Computed values

TaNi2Al [Fm-3m] was studied in r2SCAN, where its volume equals 13 Å³/atom.

Within PET-OMat-S (machine-learned potential), Pt3Rh [P-6m2] is found to have a volume of 15 Å³/atom.

BaMgAg2 [R-3m] was studied in HSE12s, where its volume equals 30 Å³/atom.

Measurements on Ca3SiO (Pnma) find a volume of 20.98 Å³/atom (diffraction). Ca3SiO [Pm-3m] was studied in PBEsol, where its volume equals 20 Å³/atom.

Experiment gives unstrained V3Au (Pm-3m) a volume of 15.57 Å³/atom (diffraction). Within PET-MAD-S 1.6 (machine-learned potential), A15 V3Au [Pm-3n] ((110) plane strained biaxially by -0.8%) is found to have a volume of 14 Å³/atom.

Within r2SCAN, Ti3Pt3Ge2Pb [I-4m2] is found to have a volume of 19 Å³/atom.

AlAsSnSe [P3m1] was studied in HSE06+D3, where its volume equals 28 Å³/atom.

Within LDA, Ta2PtPd [Cmmm] is found to have a volume of 16 Å³/atom.

Cs2NaCdF6 [Fm-3m] was studied in PBEsol, where its volume equals 18 Å³/atom.

Within MS-PBEl, V2Ga [I4/mmm] is found to have a volume of 14 Å³/atom.

In5P4Sb [I-4m2] was studied in LDA, where its volume equals 27 Å³/atom.

Within r2SCAN, Au5Sn2 [P4/mmm] is found to have a volume of 20 Å³/atom.

Within r2SCAN, TaNb2Sb3 [Imm2] (pressure: 1.5 GPa) is found to have a volume of 21 Å³/atom.

MgZn2In2O6 [R3m] (+2% biaxial strain in the (11-20) plane) was studied in MACE-MPA-0 (machine-learned potential), where its volume equals 14 Å³/atom.

Ta2V2CN [P-3m1] was studied in r2SCAN+SOC, where its volume equals 12 Å³/atom.

Within PBEsol, NbNi4Ga [C2/m] ((010) plane strained biaxially by -2%) is found to have a volume of 12 Å³/atom.